Q: What does DFT-PBEsol give for BaSrCrSnO6 (F-43m) (+3% biaxial strain in the (001) plane, other dimensions held)?
A: The net magnetic moment μ is 0.2 Bohr magnetons per atom.

Task: estimate the DFT-PBEsol result for Nb<sub>8</sub>Cd (I4/mmm, no. 139).
Answer: B<sub>0</sub> 172 GPa

Task: estimate the DFT-HSE06 result for Sr<sub>2</sub>AsF (R-3m, no. 166).
Answer: ΔH<sub>f</sub> -2.1 eV/atom

Task: estimate the DFT-HSE06 result for K2S3 (Cmc21) (+1.6% uniaxial strain along [100]).
Answer: calculated band gap E<sub>g</sub> 2.3 eV

Task: estimate the DFT-r2SCAN result for PdNi<sub>4</sub>Cu<sub>4</sub>In<sub>3</sub> (P3m1, no. 156) (at 6 GPa).
Answer: unit cell dimension a 4.176 angstrom, c lattice constant 10.38 angstrom, crystal density 9.953 g/cm3, mean nearest-neighbour distance 2.507 angstrom, smallest first-neighbour distance of indium 2.456 angstrom and maximum distance from In to its first-shell neighbors 3.064 angstrom

Q: What does DFT-PBEsol give for β-CuCNS (P6<sub>3</sub>mc, no. 186) (-2.4% uniaxial strain along [1-100]) (remark: without LO-TO splitting)?
A: The maximum zone-center phonon frequency (no LO-TO splitting) is 2197 1/cm.
As measured, unstrained CuCNS (3-layer polytype, R3m) has a highest zone-centre phonon of 2173 cm⁻¹ (powder, Raman).

Task: estimate the DFT-r2SCAN result for Co2Al2Cu (R3m).
Answer: net magnetic moment μ 0.6 Bohr magnetons per atom

Q: What does PET-OMAD-S (machine-learned potential) give for Ta<sub>2</sub>NbW<sub>2</sub>Al<sub>4</sub> (C2/m, no. 12)?
A: The B<sub>0</sub> is 166 GPa.

Q: What does GFN1-xTB (tight binding) give for B<sub>3</sub>N<sub>2</sub>As (R32, no. 155) (remark: doubtful: it relaxed to a cell whose proportions differ from the given one's by over 8%)?
A: The elastic stiffness constant C<sub>33</sub> is 47.40 GPa, the elastic stiffness constant C<sub>44</sub> is 3.80 GPa and the Poisson's ratio (Hill) is 0.270.

Task: estimate the DFT-PBEsol result for ZrSnSi4CGe5 (R3).
Answer: ΔH<sub>f</sub> 0.3 eV/atom

Q: What does DFT-HSE06 give for Mg2CdHgTe4 (I-4) (+3% biaxial strain in the (001) plane, other dimensions held)?
A: The mean nearest-neighbour distance is 2.865 angstrom, the smallest first-neighbour distance of magnesium is 2.853 angstrom and the maximum distance from Mg to its first-shell neighbors is 2.855 angstrom.

Q: What does DFT-HSE06 give for Ta2HfSiC4 (P3m1)?
A: The calculated band gap E<sub>g</sub> is 0.0 eV.

Task: estimate the DFT-PBEsol result for RhCo5 (P-62m).
Answer: B<sub>0</sub> 241 GPa

Q: What does DFT (LDA) give for BeSnPBi (Cc, no. 9) (remark: doubtful: it includes the strain energy of another functional's geometry)?
A: The ΔH<sub>f</sub> is 0.0 eV/atom.

Q: What does DFT (LDA) give for Na<sub>2</sub>TlNbO<sub>4</sub> (I-42m, no. 121)?
A: The directional harmonic mean hole mass ⟨1/m<sub>h</sub>*⟩⁻¹ is 1.886 m_0, the elastic stiffness constant C<sub>11</sub> is 109.3 GPa, the elastic stiffness constant C<sub>12</sub> is 37.11 GPa, the elastic stiffness constant C<sub>13</sub> is 39.31 GPa and the elastic stiffness constant C<sub>33</sub> is 55.32 GPa.

Task: estimate the BEEF-vdW result for Hf<sub>3</sub>NiP (Cmcm, no. 63).
Answer: cell volume per atom 19 A^3/atom

Task: estimate the DFT (LDA) result for NiAgCu<sub>2</sub> (P2/m, no. 10) (remark: doubtful: it includes the strain energy of another functional's geometry).
Answer: ΔH<sub>f</sub> 0.2 eV/atom

Task: estimate the PBEsol+SOC result for bismuth monotelluride (BiTe) (Fm-3m, no. 225) (+0.75% biaxial strain in the (001) plane).
Answer: density of states within about 0.2 eV of the Fermi energy 0.567 states/eV per atom and mean Fermi speed 10.43 10⁵ m/s

Q: What does DFT-r2SCAN give for ZnCdGe2P3As (P1)?
A: The ΔH<sub>f</sub> is -0.2 eV/atom.

Task: estimate the GLLB-SC result for Tl2PbBr4 (C2/m) (-3.6% uniaxial strain along [100], other dimensions held).
Answer: directional harmonic mean hole mass ⟨1/m<sub>h</sub>*⟩⁻¹ 0.525 m_0

Q: What does DFT (LDA) give for Ni<sub>4</sub>InSn<sub>2</sub>Sb (I4/mmm, no. 139)?
A: The density of states within about 0.2 eV of the Fermi energy is 0.628 states/eV per atom.

Q: What does DFT-PBEsol give for Au<sub>6</sub>Al (R-3, no. 148) (remark: doubtful)?
A: The optical constant n at 589 nm is 1.036.

Task: estimate the DFT-HSE06 result for LaRuIrAsP (C222, no. 21) (remark: doubtful: it includes the strain energy of another functional's geometry).
Answer: ΔH<sub>f</sub> -1.1 eV/atom

Q: What does PBEsol+DMFT give for Nb<sub>3</sub>TeSe<sub>5</sub> (Cm, no. 8)?
A: The highest long-lived on-site d-electron moment in the paramagnetic (PM) phase is 0.150 μB, the largest instantaneous d-electron local moment is 1.712 μB and the mass enhancement m*/m is 1.094.